First-principles data

Formula & Space group & Case & Method & Remark & Result & expt. \\
\hline
FeCo & Pnma & - & PBEsol & - & energy of formation 0.09 eV/atom & - \\
Sn2S3Se & C2/m & +2% biaxial strain in the (001) plane & rev-vdW-DF2 & - & mean electron mass 0.43 m_e & - \\
MoO3 & Cmcm & +2% uniaxial strain along [100], other dimensions held & GW (G₀W₀@r2SCAN) & - & calculated band gap 0.67 eV & unstrained MoO3 (Pnma): band gap 2.9 eV \\
Nb3Co2NiSi3 & P3m1 & - & SCAN & - & calculated band gap 0.00 eV & - \\
tin dioxide & Fd$\bar{3}$m & - & GW (G₀W₀@HSE06) & - & calculated smallest direct gap 4.571 eV & SnO2 (P42/mnm): band gap 3.5 eV (n-type electrode) \\
Lu$_3$Ga$_2$Al$_2$N$_7$ & R3m & - & HSE06 & - & energy of formation -1.04 eV/atom & - \\
MgTaPdAu & P4mm & - & RPA@r2SCAN & - & energy of formation -0.35 eV/atom & - \\
MgSnCl$_6$ & P312 & - & MACE-MPA-0 (machine-learned potential) & - & bulk modulus 28 GPa & - \\
MgSiB$_4$ & Cmmm & - & HSE06 & doubtful: it includes the strain energy of another functional's geometry & energy relative to the P6/mmm order -10.06 meV/atom & - \\
MnRh4CuGa2 & P4/mmm & - & SCAN & doubtful: it includes the strain energy of another functional's geometry & energy of formation -0.53 eV/atom & - \\
ScHf$_2$In$_3$ & Cmmm & - & r2SCAN & - & density of states within about 0.2 eV of the Fermi level 0.701 states/eV per atom & - \\
PbCu$_2$O$_3$ & Pmmn & - & LDA & - & calculated band gap 0.00 eV & - \\
Cu$_3$AsSeS$_3$ & Ama2 & - & r2SCAN & - & energy of formation -0.27 eV/atom & - \\
URhGa$_5$ & P4/mmm & +1.6% axial strain in the [100] direction & r2SCAN & - & volume 17.8 Å³/atom & - \\
C$_7$H$_6$N$_4$S & P$\bar{1}$ & pressure: 1.5 GPa & rVV10 & - & volume 9.7 Å³/atom & C7H6N4S (P-1) at ambient pressure: volume 11.13 Å³/atom (100 K, diffraction) \\
C$_4$H$_3$N$_3$ & Pc & - & rVV10 & - & energy of formation 0.01 eV/atom & - \\
Mn$_2$Ir$_2$Co$_2$GaSi & P$\bar{4}$m2 & - & r2SCAN & - & density of states within about 0.2 eV of the Fermi level 0.330 states/eV per atom; spin polarisation near the Fermi level 73.15 %; largest spin moment on one atom 3.472 μB & - \\
MnFe$_5$Ga$_4$ & P4/mmm & - & PBEsol & - & energy of formation -0.11 eV/atom & - \\
MgHg$_3$Se$_3$Te & P3m1 & -1.5% equibiaxial strain in (11$\bar{2}$0) & PBEsol & - & volume 29.3 Å³/atom & - \\
Fe$_3$Co$_3$Pd$_4$ & P3m1 & - & EAM (force field) & - & volume 12.9 Å³/atom & - \\
KZnN3O6 & R3 & - & CAM-B3LYP & - & calculated band gap 7.58 eV & - \\
RuPtRhAl & F$\bar{4}$3m & in the RuPtNiAl lattice & PBEsol & doubtful: the average over energy may be far from the value at the Fermi level itself, and can even change the other way & density of states within about 0.2 eV of the Fermi level 1.347 states/eV per atom & - \\
Cs$_2$CaCu$_2$S$_4$ & C2/m & - & PET-OMAD-S (machine-learned potential) & - & shear modulus (Hill average) 16.05 GPa; Young's modulus (Hill average) 41.39 GPa; Poisson's ratio (Hill average) 0.289; longitudinal speed of sound in a polycrystal 3.567 km/s; transverse speed of sound in a polycrystal 1.943 km/s; elastic Debye temperature 222.6 K & - \\
Zn$_4$MnSe$_4$Te & I$\bar{4}$ & in the Cd$_4$MnSe$_4$Te lattice & HSE06 & - & shear modulus (Hill average) 20.79 GPa; Young's modulus (Hill average) 48.49 GPa; elastic constant C11 49.16 GPa; elastic constant C12 10.44 GPa; elastic constant C13 13.19 GPa; elastic constant C33 46.12 GPa & - \\
Ta$_2$MnPd$_9$ & I4/mmm & +2.4% axial strain in the [100] direction & r2SCAN & not the ground state & net moment 0.42 μB/atom & - \\
Cu$_3$TeO$_3$F$_3$ & R3 & - & SevenNet-0 (machine-learned potential) & - & energy of formation -1.07 eV/atom & - \\
kesterite Ag$_2$ZnSiS$_4$ & - & -4.5% equibiaxial strain in (001) & r2SCANh & - & calculated band gap 2.82 eV & unstrained Ag2ZnSiS4 (Pc): optical gap 3.28 eV \\
Pu$_2$SOCl$_2$ & P$\bar{4}$m2 & - & HSE06 & - & net moment 1.67 μB/atom & - \\
Li2HgSiSe4 & Fmm2 & - & PET-OMAD-S (machine-learned potential) & - & volume 23.5 Å³/atom & - \\
gallium antimonate & P1 & - & PET-MAD-S 1.6+D3(BJ) (machine-learned potential) & - & bulk modulus 151 GPa & - \\
AgSbSe & Pnma & +1.6% [001] uniaxial strain, lateral dimensions fixed & PBEsol & - & energy relative to the unstrained cell 1.356 meV/atom; uniaxial stress, positive in tension 0.974 GPa & - \\
Hf4C2GeZn & P-6m2 & - & HISS & - & density of states within about 0.2 eV of the Fermi level 0.285 states/eV per atom & - \\